Computed values

[DFT-PBE] cubic GaP: atomic volume = 21 Å3/atom; vs measured: volume = 20.24 Å³/atom (diffraction)
[MACE-MPA-0+D3(BJ) (machine-learned potential)] m-Li₂ZrO₃: atomic volume = 10 Å3/atom
[DFT (LDA)] WS₂ (#194), +2.4% isotropic strain within the (0001) plane: atomic volume = 18 Å3/atom; vs measured: unstrained WS2 (P63/mmc): volume = 17.68 Å³/atom (diffraction)
[PBE+U] MnCu₃Ni₂O₆ (#164): atomic volume = 11 Å3/atom
[SCAN] LaYO₃ (#156), uniaxial strain ε = +0.75% along [0001]: atomic volume = 15 Å3/atom
[PET-OMat-S (machine-learned potential)] Pt3IrSi4 (Cm), -0.5% uniaxial strain along [001]: atomic volume = 15 Å3/atom
[DFT-PBEsol] sulvanite Cu₃NbS₄: atomic volume = 20 Å3/atom; vs measured: volume = 20.80 Å³/atom (294 K, diffraction)
[DFT-PBE] TiNb2TaO8 (Pm): atomic volume = 12 Å3/atom
[rigid-ion Morse (force field)] lithium niobate-type ZnGeO₃, +2% isotropic strain within the (0001) plane: atomic volume = 10 Å3/atom
[DFT-PBE] Hg2BiCl (R3m): atomic volume = 38 Å3/atom
[r2SCAN+rVV10] BaPbO₂ (#166): atomic volume = 24 Å3/atom
[MACE-MPA-0 (machine-learned potential)] Cs₂CdSe₂O₆ (#166): atomic volume = 20 Å3/atom; vs measured: volume = 18.52 Å³/atom (298 K, diffraction)
[DFT-r2SCAN] P₂Pb₂O₇ (#227): atomic volume = 11 Å3/atom; vs measured: P2Pb2O7 (P-1): volume = 13.86 Å³/atom (diffraction)
[DFT-PBEsol] Ta₂WMoP₄ (#156): atomic volume = 15 Å3/atom
[DFT-r2SCAN] Sr2AlBiO6 (P4/mmm): atomic volume = 13 Å3/atom
[DFT-PBE] La₃Ir₈Ni (#194): atomic volume = 18 Å3/atom
[r2SCAN+rVV10] CsCl-type TiRu: atomic volume = 14 Å3/atom; vs measured: volume = 14.42 Å³/atom (diffraction)
[DFT-PBE] PbMgSeTe (R3m): atomic volume = 28 Å3/atom
[optB88-vdW] PbC₅ (#156): atomic volume = 10 Å3/atom
[DFT-r2SCAN] cubic AlAs: atomic volume = 23 Å3/atom; vs measured: volume = 22.67 Å³/atom (diffraction)
[DFT-PBE] Y₃TaO₇ (#63), +1% isotropic strain within the (001) plane: atomic volume = 14 Å3/atom; vs measured: unstrained Y3TaO7 (C2221): volume = 13.17 Å³/atom (diffraction)
[PET-OMAD-S (machine-learned potential)] CoIn₃ (#136): atomic volume = 20 Å3/atom; vs measured: volume = 20.68 Å³/atom (diffraction)
[DFT-PBE] Sr2MgWO6 (P4/mbm) (remark: doubtful): atomic volume = 13 Å3/atom
[DFT-PBEsol] Nb₂ZrMoO₈ (#25), uniaxial strain ε = -3% along [010]: atomic volume = 10 Å3/atom
[DFT-r2SCAN] CdHgZnTe₃ (#44), -3% isotropic strain within the (001) plane: atomic volume = 32 Å3/atom
[DFT-PBE] tetragonal ZrOS, -1% isotropic strain within the (001) plane: atomic volume = 14 Å3/atom; vs measured: unstrained ZrOS (P213): volume = 15.40 Å³/atom (diffraction)
[DFT-PBEsol] NaCl-type ScP: atomic volume = 18 Å3/atom; vs measured: volume = 18.74 Å³/atom (diffraction)
[PET-OMat-S (machine-learned potential)] RuPtS₄ (#65), P = 9 GPa: atomic volume = 17 Å3/atom
[PET-OMat-S (machine-learned potential)] cotunnite-type SrH2 (Pnma): atomic volume = 15 Å3/atom; vs measured: volume = 14.93 Å³/atom (293 K, diffraction)
[DFT-PBEsol] TaNbRu₅Pt (#25), -2% isotropic strain within the (001) plane: atomic volume = 14 Å3/atom
[PET-OMat-S (machine-learned potential)] CrSb₂ (#43), -1.5% isotropic strain within the (010) plane: atomic volume = 23 Å3/atom; vs measured: unstrained CrSb2 (Pnnm): volume = 22.59 Å³/atom (diffraction)
[MACE-MPA-0+D3(BJ) (machine-learned potential)] In₃GaSe₄ (#156), uniaxial strain ε = +2% along [1-100]: atomic volume = 29 Å3/atom